Q: What does r²SCAN give for Na7Co2O6 (sodium cobalt oxide) [C2/c]?
A: The formation enthalpy is -1.5 eV atom⁻¹.

Measurements on FK (Fm-3m) find a highest zone-centre phonon of 185.8 cm⁻¹.
Q: What does rev-vdW-DF2 give for rock-salt FK (remark: without LO-TO splitting)?
A: The highest optical phonon frequency at Γ is 189 cm-1.